Computed values

crystal	symmetry	case	expt.	theory	remark	result
VTi2MoSi8	P4/mmm	-	-	PET-OMat-S (machine-learned potential)	-	bulk modulus 154 GPa
MnCr2VO8	C2/m	-	-	PBE+U	-	net magnetic moment 0.67 μB/atom
SrIn2P2	P63/mmc	uniaxially strained by +3% along [0001]	-	SCAN	doubtful	mean electron effective mass 0.26 m_e
Pb5SnSe6	P2/m	under biaxial strain of +1.6% in the (010) plane, other dimensions fixed	-	GFN1-xTB (tight binding)	-	energy relative to the unstrained cell 8.991 meV/atom; mean in-plane stress, positive in tension 3.439 GPa
Li2MnV3O8	R3m	uniaxially strained by -1.5% along [0001]	-	DFT-PBE	-	net magnetic moment 0.57 μB/atom
Sn3Si7	R3m	uniaxially strained by +1% along [11-20]	-	PET-OMAD-S (machine-learned potential)	-	energy relative to the unstrained cell 0.572 meV/atom; uniaxial stress, positive in tension 0.810 GPa
GaAlNP	P3m1	-3% biaxial strain in the (10-10) plane	-	PET-OMAD-S (machine-learned potential)	-	lowest optical phonon at the zone centre (negative if imaginary) 102.1 cm⁻¹
GaN	-	-	static permittivity 9 (wurtzite)	DFT-PBEsol	-	static dielectric constant 10.4
Nb2CrN3	P-6m2	P = 4 GPa	-	DFT (LDA)	doubtful	calculated band gap 0.00 eV
rock salt LaSb	-	-1% (001) biaxial strain	-	DFT-PBE	-	energy relative to the unstrained cell 3.185 meV/atom; mean in-plane stress, positive in tension -1.467 GPa
Mo2V2S7Se	P3m1	-	-	DFT-PBE	-	net magnetic moment 0.14 μB/atom
WMoTe4	Pmma	-	-	r²SCAN+rVV10	doubtful: it includes the strain energy of another functional's geometry	formation energy -0.19 eV/atom
TaVMoSi6	P2	under biaxial strain of +2.4% in the (001) plane, other dimensions fixed	-	DFT-PBEsol	-	density of states within about 0.2 eV of the Fermi level 0.450 states/eV per atom
Sn4SeSTe2	P2/m	-	-	DFT-PBE	-	volume 29.9 Å³/atom
CaZn2CdO4	Pm	-	-	HSE06@PBE	-	calculated band gap 2.40 eV
Y2Al3N5	R-3m	-	-	DFT-PBEsol	-	mean electron effective mass 0.34 m_e
Ti2Ta2Co5Ni	P4/mmm	-	-	DFT-PBE	-	formation energy -0.22 eV/atom
α-quartz SiO2	P3221	uniaxial ε_[1-100] = +3%, ε⊥ = 0	unstrained SiO2 (P3221): highest zone-centre phonon 1157 cm⁻¹ (1.5 K, infrared reflectivity fit)	DFT-PBE	without LO-TO splitting	highest zone-center phonon frequency 1137 cm-1
Hf3NbO8	Pm-3m	+1.5% biaxial strain in the (001) plane	-	PET-OMat-S (machine-learned potential)	-	energy relative to the unstrained cell 8.385 meV/atom; mean in-plane stress, positive in tension 8.062 GPa
rhombohedral NaNbO3	R3c	-	-	DFT-r2SCAN	-	lowest optical phonon at the zone centre (negative if imaginary) 100.7 cm⁻¹
Hf2TaS5Se	Cm	-	-	PBE+D3(BJ)	-	density of states within about 0.2 eV of the Fermi level 0.293 states/eV per atom
Zr3Cl4F2	-	sheet	-	DFT-r2SCAN	-	electron affinity 2.85 eV
HfZr2TiO8	C222	-	-	DFT-r2SCAN	-	lattice constant a 5.574 Å; lattice constant b 10.42 Å; lattice constant c 5.580 Å; density 5.502 g/cm³; mean distance to the nearest neighbour 2.012 Å
SnAsSe3	-	sheet	-	DFT-r2SCAN	-	calculated smallest direct gap 0.839 eV
InLa	Pm-3m	constrained to the ThLa lattice	-	DFT-r2SCAN	-	bulk modulus 33 GPa
MoReS4	-	sheet, in-plane εxx = εyy = +0.75%	-	DFT-PBE	-	mean distance to the nearest neighbour 2.397 Å; height between the outermost atoms 3.228 Å; shortest distance from Re to its first shell of neighbours 2.383 Å; longest distance from Re to its first shell of neighbours 2.416 Å
Al6PAs5	P3m1	-	-	GFN1-xTB (tight binding)	-	bulk modulus 68 GPa
Mg2Zn3S5	R3m	-	-	MACE-MPA-0 (machine-learned potential)	-	volume 21.4 Å³/atom
Mg6S3Se2Te	P3m1	-	-	PET-MAD-S 1.6 (machine-learned potential)	-	elastic constant C44 16.28 GPa
Pb5S3Te2	R-3m	-	-	DFT-PBEsol	-	calculated smallest direct gap 0.400 eV
ReNi2Si	Fm-3m	-	-	DFT-PBEsol	-	lowest optical phonon at the zone centre (negative if imaginary) 163.4 cm⁻¹
Hf2ZrTiO8	Pmm2	-	-	DFT-r2SCAN	-	calculated band gap 3.06 eV